Within PET-OMAD-S (machine-learned potential), As5 Ga4 In3 P2 (No. 160) is found to have a bulk modulus of 62 GPa. Within MACE-MPA-0 (machine-learned potential), the iridium palladium nickel silicide IrPd₂Ni₅Si₈ (No. 6) is found to have a bulk modulus of 161 GPa. Within MACE-MPA-0 (machine-learned potential), Br1 C1 N3 Y2 (No. 65) is found to have a bulk modulus of 90 GPa. Mo4 S4 Se3 Te1 (No. 6) was studied in rev-vdW-DF2, where its bulk modulus equals 52 GPa. Within PET-OMAD-S (machine-learned potential), ordered AlSb₀.₅As₀.₅ (No. 26) is found to have a bulk modulus of 58 GPa. Within PET-MAD-S 1.6+D3(BJ) (machine-learned potential), the indium gallium aluminum arsenide InGa₂Al₂As₅ (No. 160) is found to have a bulk modulus of 65 GPa. Within SevenNet-l3i5 (machine-learned potential), the platinum nickel silicide PtNiSi (No. 216) is found to have a bulk modulus of 164 GPa. the aluminum indium gallium sulfide AlInGa₂S₆ (No. 146) was studied in PET-OMat-S (machine-learned potential), where its bulk modulus equals 79 GPa. Within PET-OMat-S (machine-learned potential), the indium gallium aluminum antimonide In₂GaAl₂Sb₅ (No. 8) is found to have a bulk modulus of 43 GPa. the cobalt iridium nickel silicide CoIrNi₂Si₄ (No. 11) was studied in GFN1-xTB (tight binding) (remark: doubtful: it relaxed to a cell whose proportions differ from the given one's by over 8%), where its bulk modulus equals 127 GPa. the Co-Pd compound Co₃Pd (No. 221) was studied in PBEsol, where its bulk modulus equals 222 GPa. Within WC, the potassium lanthanum titanium oxide KLaTi₂O₆ (No. 225) is found to have a bulk modulus of 197 GPa. Within SevenNet-0 (machine-learned potential), the yttrium aluminum oxide Y₃AlO₆ (No. 146) is found to have a bulk modulus of 141 GPa. ordered Mg₀.₅Zn₀.₅ (No. 51) was studied in r2SCAN, where its bulk modulus equals 58 GPa. N8 Si3 Zr3 (No. 146) was studied in PBEsol, where its bulk modulus equals 159 GPa. Pd1 Pt1 S2 Se2 (No. 2) was studied in MACE-MPA-0 (machine-learned potential) (remark: doubtful: it relaxed to a cell whose proportions differ from the given one's by over 8%), where its bulk modulus equals 25 GPa. the Mn-Fe-Ni compound MnFeNi (No. 156) was studied in MACE-MPA-0 (machine-learned potential), where its bulk modulus equals 129 GPa. Within EAM (force field), the Ni-Al compound Ni₂Al₅ (No. 166) is found to have a bulk modulus of 117 GPa. C1 Ge4 Si3 Sn2 (No. 44) was studied in PET-OMAD-S (machine-learned potential), where its bulk modulus equals 77 GPa. Within MACE-MPA-0 (machine-learned potential), Lu2TaNbO8 (P2) is found to have a bulk modulus of 121 GPa. Within r2SCAN, the scandium indium oxide ScInO₃ (No. 155) is found to have a bulk modulus of 184 GPa. Within GFN1-xTB (tight binding), As1 Ga8 P6 Sb1 (No. 8) is found to have a bulk modulus of 65 GPa. Within LDA, the magnesium cadmium zinc oxide Mg₃CdZn₂O₆ (No. 156) is found to have a bulk modulus of 136 GPa. Within PBE, the Sr-Ag-Au-Bi compound Sr₂AgAuBi₂ (No. 187) is found to have a bulk modulus of 37 GPa. Ge1 Pb1 Si2 Sn2 (No. 156) was studied in PET-OMat-S (machine-learned potential), where its bulk modulus equals 46 GPa. ZnCdS2 (P-4m2) was studied in PBE, where its bulk modulus equals 61 GPa. the yttrium scandium indium nitride YSc₃InN₅ (No. 107) was studied in r2SCAN, where its bulk modulus equals 193 GPa. Bi1 Ga1 In1 Sb1 (No. 160) was studied in PET-MAD-S 1.6 (machine-learned potential), where its bulk modulus equals 39 GPa. the indium aluminum oxide InAlO₃ (No. 161) was studied in PBEsol, where its bulk modulus equals 181 GPa. Within CHGNet 0.3.0 (machine-learned potential), Cu2 Ga1 In1 O16 W4 (No. 5) is found to have a bulk modulus of 104 GPa. Within PET-OMat-S+D3(BJ) (machine-learned potential), As1 Ga3 P1 Sb1 (No. 44) is found to have a bulk modulus of 63 GPa. Experiment gives Sb2Te3 (R-3m) a bulk modulus of 40 GPa (equation of state with B' = 4.0). antimony tritelluride (No. 62) was studied in PET-OMAD-S+D3(BJ) (machine-learned potential), where its bulk modulus equals 37 GPa.